Calculated properties

G0W0@r2SCAN run on monoclinic Y4N2S3 [#12] finished: least direct gap by G0W0 from r2SCAN = 2.71 eV, excess of the least direct gap over the band gap by G0W0 from r2SCAN = 0.06 eV
DFT-r2SCAN run on tetragonal LiSrN [#131] finished: density = 3.34 g/cm³, energy above competing phases = -16 meV/atom, cohesive energy = 3.33 eV/atom
Boltzmann equation in PET-MAD, on a structure that the potential relaxed and DFT didn't run on rhombohedral KIn3Ga2O8 [#166], temperature: 300 finished: share of the lattice thermal conductivity that is tunnelling between modes at 300 K by the Boltzmann equation in a learned potential = 4 %, share of the heat-carrying phonons' scattering that is by four-phonon collisions at 300 K by the Boltzmann equation in a learned potential = 4 %, free path beyond which half of the heat is carried at 300 K by the Boltzmann equation in a learned potential = 22.2 nm
r2SCAN+rVV10 run on monoclinic PdPtTe4 [#10] finished: magnetic moment = 0.00 μB per atom
DFT-r2SCAN run on tetragonal PaGeSb [#129] finished: density = 9.50 g/cm³, energy above competing phases = 42 meV/atom, cohesive energy = 4.78 eV/atom, states at Fermi level = 0.53 per eV per atom
DFT-PBE run on tetragonal BaIr2P2 [#139], compare: structure finished: volume in PBE = 20.19 Å³ per atom, formation energy in PBE = -0.867 eV per atom; vs measured: volume = 19.58 Å³/atom (diffraction)
r2SCAN, at 300 K with vibrations run on hexagonal Ti3Mo2Si3C [#193] finished: volume at 300 K with vibrations by r2SCAN = 13.65 Å³ per atom
DFT-r2SCAN run on cubic sodium indate (NaInO2) [#227] finished: magnetic moment = 0.00 μB per atom
DFT-r2SCAN run on rhombohedral MgHg2TeO6 [#148] finished: strongest infrared line = 408 cm⁻¹, strength of the strongest infrared line = 2833 km/mol per formula unit, strength per volume of all the infrared lines = 58.69 km/mol per Å³, share of the strongest infrared line in the strength of all = 40 %, highest vibration at Γ, without the longitudinal shift = 704 cm⁻¹
DFT-PBEsol run on tetragonal Li17Nb3Rh2Te8 [#129] finished: formation energy = -0.85 eV per atom
PBE with spin-orbit coupling, by independent particles and with the shift to HSE06's gap run on rhombohedral Cs2BiReO6 [#160], gap: HSE06, wavelength: 589, thickness: 500 finished: electronic permittivity by independent particles with spin-orbit coupling = 3.71
DFT-r2SCAN run on orthorhombic LaNiRh2B2 [#65] finished: volume = 13.0 Å³ per atom
DFT-r2SCAN run on orthorhombic barium magnesium tetrafluoride (BaMgF4) [#36] finished: hydrostatic piezoelectric coefficient = 6.4 pC/N, least principal strain coefficient in a field along the polar axis = -4.7 pC/N, largest piezoelectric shear coefficient = 22.0 pC/N
DFT-r2SCAN run on monoclinic tantalum dioxide fluoride (TaO2F) [#9] (remark: without LO-TO splitting) finished: highest zone-center phonon = 1041 cm⁻¹
r2SCAN+rVV10 run on SrCrF8 [P2/m] finished: density = 3.26 g/cm³, energy above competing phases = 111 meV/atom, cohesive energy = 3.97 eV/atom, states at Fermi level = 0.48 per eV per atom
DFT-r2SCAN run on rhombohedral hafnium oxysulfide (HfOS) [#166] finished: formation energy = -2.77 eV per atom
DFT-r2SCAN run on trigonal thulium oxysulfide (Tm2O2S) [#164] finished: density = 8.59 g/cm³, energy above competing phases = -103 meV/atom; vs measured: density = 8.59 g/cm³ (X-ray)
r2SCAN, of the electrons alone, at long wavelengths run on nadorite (PbSbO2Cl) finished: refractive index = 2.278, birefringence = 0.107; vs measured: refractive index = 2.35 (nadorite, at 589 nm)
r2SCAN+rVV10 run on rhombohedral Bi2PoSe2 [#166] finished: formation energy = -0.28 eV per atom
DFT-PBE run on cubic Mg3Ga [#221] finished: formation energy = -0.08 eV per atom
DFT-r2SCAN run on cubic Li3CuCl4 [#221] finished: density = 2.82 g/cm³, energy above competing phases = 50 meV/atom
rev-vdW-DF2 run on triclinic BeHfF6 [#1] finished: formation energy = -3.61 eV per atom
r2SCAN+rVV10 run on orthorhombic BaTh2Se6 [#71] finished: lowest plasma frequency of any direction = 0.73 eV, highest plasma frequency of any direction = 6.61 eV, root-mean-square Fermi velocity = 10.99 10⁵ m/s, resistivity times mean free path = 38.2 10⁻¹⁶ Ω m², resistivity times mean free path, along the best axis = 13.8 10⁻¹⁶ Ω m², resistivity times mean free path, along the worst axis = 387.1 10⁻¹⁶ Ω m²
r2SCAN+rVV10 run on SrSbS2Cl [Pnma] finished: change of the mean refractive index with pressure = 29.40 10⁻³ per GPa, largest stress-optic coefficient = 66.2 per TPa, largest acousto-optic figure of merit for longitudinal sound = 46.88 10⁻¹⁵ s³/kg, largest Brillouin figure n⁷p²/ρv = 1969.9 10⁻⁹ m² s/kg
DFT-PBEsol run on YbCu2Ge2 [I4/mmm] finished: phonon-limited resistivity at 300 K = 9.8 μΩ cm; vs measured: resistivity = 20 μΩ cm (polycrystal, 295 K)
DFT (LDA) run on YGaAl [P-6m2] finished: volume = 19.4 Å³ per atom
DFT-PBEsol run on Li3AlF6 [R-3] finished: electronic permittivity = 2.03, lowest optical vibration at Γ = 139 cm⁻¹, highest vibration at Γ, with the longitudinal shift = 711 cm⁻¹, polar coupling factor 1/ε∞ − 1/ε0 = 0.375
DFT-r2SCAN run on KCuSn4Te5 [I-4] finished: volume = 32.1 Å³ per atom
r2SCAN+rVV10 run on tetragonal LaBiO2Te [#141] (remark: without LO-TO splitting) finished: highest zone-center phonon = 503 cm⁻¹
PBEsol, quasi-harmonic to first order run on hexagonal Ti3Mo2Si3B [#193] finished: mean linear thermal expansion at 300 K by PBEsol = 6.6 10⁻⁶/K, mean linear thermal expansion from 300 to 1000 K by PBEsol = 7.5 10⁻⁶/K, mean Grüneisen parameter at 300 K by PBEsol = 1.51, thermal pressure coefficient at 300 K by PBEsol = 3.94 MPa/K
r2SCAN+rVV10 run on orthorhombic CaPtP2 [#63] finished: formation energy = -1.00 eV per atom
r2SCAN+D4 run on AlO(OH)·H2O [P21] finished: magnetic moment = 0.00 μB per atom